First-principles data

1. C6H11Cl3O2 in P21/c, P = 1 GPa: r2SCAN+D3(BJ) average volume per atom 9.3 Å³/atom [expt.: C6H11Cl3O2 (P21/c) at ambient pressure: volume 11.32 Å³/atom (223 K, diffraction)]
2. PbZn5S4Se2 in P3m1: BEEF-vdW average volume per atom 23.7 Å³/atom
3. Cd2Pb2SbPAs2 in P1: r²SCAN average volume per atom 30.7 Å³/atom
4. Cu6SnWSe8 in F-43m: PET-OMAD-S (machine-learned potential) average volume per atom 21.8 Å³/atom
5. Rb2MnCl4 in I4/mmm: DFT-LDA average volume per atom 26.4 Å³/atom [expt.: volume 29.40 Å³/atom (diffraction)]
6. Sc4Hf2TlIn in P4/mmm, +0.75% biaxial strain in the (001) plane: HSE12s average volume per atom 23.4 Å³/atom
7. Fe3Sn4 in C2/m, P = 1.5 GPa: GGA-PBEsol average volume per atom 17.6 Å³/atom
8. Sc4RhAg3 in P4/mmm: r²SCAN average volume per atom 19.0 Å³/atom
9. GaVO4 (gallium vanadate) in I41/a: GGA-PBEsol (remark: doubtful: a label or description may not fit the structure that was computed) average volume per atom 12.0 Å³/atom
10. Hf4Mo in Fmmm: PET-OMAD-S (machine-learned potential) average volume per atom 20.1 Å³/atom
11. NiAgCuAl in Pmmm: mBEEF average volume per atom 13.0 Å³/atom
12. Nb3W in Immm: GGA-PBEsol average volume per atom 17.0 Å³/atom
13. MgCd3S3Se in Fmmm: r²SCAN average volume per atom 20.4 Å³/atom
14. IrSeF in P3m1: DFT-LDA average volume per atom 15.5 Å³/atom
15. CdMg7S6Se2 in P3m1: r2SCANh average volume per atom 23.7 Å³/atom
16. CuBiO2 in Immm: r²SCAN average volume per atom 16.5 Å³/atom
17. Zr4N2SbS in P-6m2: SevenNet-l3i5 (machine-learned potential) (remark: doubtful: it relaxed to a cell whose proportions differ from the given one's by over 8%) average volume per atom 16.3 Å³/atom
18. Zr3S in P6322: GGA-PBEsol average volume per atom 21.1 Å³/atom
19. BeTe (beryllium telluride) in F-43m: r²SCAN average volume per atom 22.6 Å³/atom
20. RhPdO2 in R-3m, -1.6% uniaxial strain along [0001]: SOGGA average volume per atom 11.7 Å³/atom
21. Fe2Pt3Ni3 in Cm: EAM (force field) average volume per atom 12.4 Å³/atom
22. IrSbTe in P213, (111) biaxial strain, ε = -1%: GGA-PBEsol average volume per atom 21.6 Å³/atom
23. BaZrPbO5 in C2/c, (100) biaxial strain, ε = +1%: GGA-PBEsol average volume per atom 16.8 Å³/atom
24. InSbSSe2 in P3m1, -0.5% uniaxial strain along [11-20]: DFT-LDA average volume per atom 23.8 Å³/atom
25. MgCdHg2Se4 in R3m, R3m ordered phase, 10% dissimilar pairs: r²SCAN average volume per atom 28.6 Å³/atom
26. LuBiC3N6 in R3: r²SCAN average volume per atom 16.3 Å³/atom
27. Co2AlCu in P4mm: PET-OMat-S (machine-learned potential) average volume per atom 11.8 Å³/atom
28. In4Al3P6Sb in R3m: GGA-PBEsol average volume per atom 24.4 Å³/atom
29. MgRh4Al3 in Cmmm: r²SCAN average volume per atom 13.5 Å³/atom
30. Ti2Cu2GeSiSb2 in P-4m2: r2SCAN-L average volume per atom 17.1 Å³/atom
31. Hf2Ni2Au in P4/mbm: r²SCAN average volume per atom 15.8 Å³/atom
32. Au3In in Pmmn, (001) biaxial strain, ε = +1.5%: GGA-PBEsol average volume per atom 18.0 Å³/atom [expt.: unstrained Au3In (Pmmn): volume 17.98 Å³/atom (diffraction)]